Computed values

Nb1 O6 Rb2 Ta1 (space group Imm2), shear strain of +1.12% between the [010] and [100] directions by DD-RSH-CAM => computed band gap 4.78 eV
Al2 La1 O6 Sc1 (space group P-3m1) by GW (G0W0@PBE) => computed band gap 5.25 eV
Al6 Ga2 Mn1 (space group P-62m), P-62m-ordered, unlike-pair fraction 67% by HISS (remark: not the ground state; doubtful: it includes the strain energy of another functional's geometry) => configurational energy relative to the ordered P-62m structure containing 0% unlike pairs 156.5 meV per atom
ordered TaSe0.25S2.75 (space group Pm) by SG4 => electronic DOS in a window of about ±0.4 eV centered on the Fermi energy 0.173 states/eV per atom
Ag12 Au1 Sb3 (space group Fmm2) by N12 (remark: doubtful: the average over energy may be far from the value at the Fermi level itself, and can even change the other way) => electronic DOS in a window of about ±0.4 eV centered on the Fermi energy 0.254 states/eV per atom
Al3 Pt2 (space group P-3m1), ε_[0001] = +2.4%, uniaxial by PET-OMat-S (machine-learned potential) (remark: without LO-TO splitting) => highest phonon wavenumber at q = 0 (without LO–TO splitting) 323 cm^-1
Ag1 Al6 Cu1 La6 Si4 (space group P-62m) by PET-MAD-S 1.6 (machine-learned potential) => C44 51.31 GPa, Hill-averaged Poisson ratio 0.335, longitudinal wave velocity of the polycrystalline aggregate 4.325 km s⁻¹, aggregate shear-wave velocity VS 2.154 km s⁻¹, θD from elastic constants 254.7 K
Al4 Co1 Ir1 Rh1 (space group Amm2), +2% biaxial strain parallel to (001) by PET-OMat-S (machine-learned potential) => V/N 14.8 Å^3/atom
Co4 Cu3 Ni5 (space group Pmm2), external pressure of 15 GPa by DFT (r2SCAN) => electronic DOS in a window of about ±0.4 eV centered on the Fermi energy 0.904 states/eV per atom, near-EF spin polarization -68.03 %, maximum atom-resolved spin moment 1.948 μB
RhGa2Al6 (space group P-62m) by MGGAC => electronic DOS in a window of about ±0.2 eV centered on the Fermi energy 0.242 states/eV per atom
6R-TaSe2 (space group R3m), +1% biaxial strain in the (0001) plane by rVV10 => V/N 23.0 Å^3/atom; vs experiment: unstrained TaSe2 (P63/mmc): volume = 21.58 Å³/atom (diffraction)
Ag2CaSiS4 (space group Pmn21) by TASK => computed direct gap Eg,dir 3.689 eV
ScMo2AlIn3 (space group Cm) by DFT (r2SCAN) => ΔHf -0.08 eV atom⁻¹
RbYbSe2 (space group P63/mmc) by PBE0 (remark: 4f levels left out) => computed band gap 3.57 eV
Al3 Ge2 O14 Sr3 Ta1 (space group P321) by DFT (PBEsol) => computed band gap 4.10 eV
Cl2 F6 Fe1 (space group R-3) by OFR2 (remark: doubtful: it includes the strain energy of another functional's geometry) => ΔHf -1.26 eV atom⁻¹
YSc2BN4 (space group Pmmm) by hybrid DFT (HSE06) => computed direct gap Eg,dir 1.222 eV
Fe2Si (space group P-3m1), +1% biaxial strain in the (0001) plane by MS1 (remark: doubtful) => net magnetization 0.67 μB per atom
Bi1 Hf1 Zn1 (space group I4/mmm), shear strain of +4.5% between the [110] and [001] directions by DFT (r2SCAN) => electronic DOS in a window of about ±0.2 eV centered on the Fermi energy 0.434 states/eV per atom, ΔE vs. the undeformed cell 5.703 meV per atom, shear stress 1.862 GPa
alpha-cesium lead bromide by DFT (r2SCAN) => orientationally averaged effective hole mass (harmonic average) 0.175 m0; vs experiment: CsPbBr3 (Pnma): hole mass = 0.26 m_e (angle-resolved photoelectron spectroscopy)
Ba1 Ge2 Ru2 (space group Fddd), +3% equibiaxial strain in (010), other strain components zero by DFT (r2SCAN) => electronic DOS in a window of about ±0.2 eV centered on the Fermi energy 0.275 states/eV per atom, ΔE vs. the undeformed cell 26.23 meV per atom, direction-averaged in-plane stress σip (positive for tension) 6.182 GPa
In1 Ni2 Pd1 (space group P4/mmm) by DFT (PBEsol) => C12 150.3 GPa, C13 148.9 GPa, C33 203.4 GPa, C44 97.18 GPa, maximum atom-resolved spin moment 0.279 μB, Hill-averaged Poisson ratio 0.335
La3FeGaS7 (space group P63), spins ferromagnetic by hybrid DFT (HSE06) (remark: doubtful: the run may have ended in a false, metastable or unconverged electronic or spin state) => computed band gap 2.95 eV
Cr1 O6 W1 (space group P4/nmm) by DFT (r2SCAN) => V/N 14.0 Å^3/atom
Al1 La1 Si2 (space group P-3m1) by HISS => V/N 21.5 Å^3/atom; vs experiment: volume = 21.80 Å³/atom (diffraction)
Al2 Co1 Fe4 (space group R-3m) by DFT (PBEsol) (remark: doubtful: the average over energy may be far from the value at the Fermi level itself, and can even change the other way) => electronic DOS in a window of about ±0.2 eV centered on the Fermi energy 0.885 states/eV per atom
Al1 As2 Ti5 Zr1 (space group Amm2) by DFT (r2SCAN) => ΔHf -0.67 eV atom⁻¹
Bi2 Ni1 Ru1 Ti2 (space group I-42d) by DFT (r2SCAN) => computed band gap 0.42 eV
indium monosulfide (space group I4/mmm), external pressure of 1.5 GPa by hybrid DFT (HSE06) => computed direct gap Eg,dir 1.873 eV; vs experiment: InS (Pnnm) at ambient pressure: smallest direct gap = 2.44 eV (single crystal, 300 K, optical measurements)
Mn1 Pt2 Zr1 (space group I-4m2), 120° magnetic spiral by AM05 => net magnetization 0.00 μB per atom
K2 Li2 P2 Sr1 (space group R-3m), -3% biaxial strain parallel to (0001) by DFT (PBEsol) => ΔE vs. the undeformed cell 10.19 meV per atom, direction-averaged in-plane stress σip (positive for tension) -1.804 GPa
Zr2Sn3Se10 (space group C2/m), +0.8% uniaxial strain along [010] by rev-vdW-DF2 => ΔE vs. the undeformed cell 0.475 meV per atom, uniaxial stress (tension positive) 0.737 GPa